Computed values

When Y2Cr2C3 (space group C2/m) (-1% biaxial strain in the (001) plane) is calculated with DFT (PBEsol), the average volume per atom is 12.9 Å³/atom. We ran LAK on SbSnPS6 (space group R3) and found that its harmonic mean of the directional hole effective masses is 0.633 m_0. When MoAgCl6 (space group R-3) (+2% uniaxial strain along [1-100]) is calculated with r2SCAN meta-GGA, the average volume per atom is 24.0 Å³/atom. When VCuTe2 (space group P21/m) is calculated with r2SCAN meta-GGA, the net magnetization is 0.50 μ_B/atom. When In<sub>2</sub>CoSc<sub>3</sub> (space group P4/mmm) is calculated with MACE-MPA-0 (machine-learned potential), the shear modulus (VRH average) is 37.61 GPa, the VRH Young's modulus is 96.70 GPa, the second-order elastic constant C<sub>11</sub> is 128.1 GPa, the second-order elastic constant C<sub>12</sub> is 32.99 GPa, the second-order elastic constant C<sub>13</sub> is 65.00 GPa and the second-order elastic constant C<sub>33</sub> is 94.69 GPa. When IrNi<sub>2</sub>Mn<sub>3</sub>Si<sub>6</sub> (space group C2/m) is calculated with AM05, the DOS within ~0.4 eV of E<sub>F</sub> is 0.478 states/eV per atom. We ran SCAN+rVV10 on iron platinum (space group Pm-3m) (remark: not the ground state) and found that its net magnetization is 1.78 μ_B/atom. Experiment gives FePt (P4/mmm) a saturation moment per atom of 1.7 μB (magnetization). When Ca2NdRuO6 (space group Fm-3m) (on the lattice of Ba2NdRuO6) is calculated with DFT (PBEsol) (remark: doubtful), the DOS within ~0.2 eV of E<sub>F</sub> is 1.022 states/eV per atom, the spin polarisation of the electronic states near the Fermi level is 65.00 % and the largest local spin magnetic moment μ<sub>spin</sub> is 2.256 μ_B.